At the DFT-PBE level, BiTaO4 (Cmc21) (+0.75% uniaxial strain along [100]) shows a calculated E$_g$^dir of 3.042 eV. When unstrained BiTaO4 (P-1) is measured, the band gap is 3.06 eV (powder, UV-vis diffuse reflectance). According to GW (G0W0@PBE), ordered In$_{0.25}$Ga$_{0.25}$Al$_{0.5}$N (P$\bar{4}$2m) has a calculated E$_g$^dir of 2.663 eV. At the HSE06@PBE level, MgY$_2$Te$_4$ (P$\bar{6}$m2) ((0001) plane strained biaxially by +1%) shows a calculated E$_g$^dir of 1.946 eV. At the AM05 level, Ba$_2$Zr$_2$Ti$_3$O$_{12}$ (R$\bar{3}$) (uniaxially strained by +4.5% along [11$\bar{2}$0]) shows a calculated E$_g$^dir of 2.905 eV.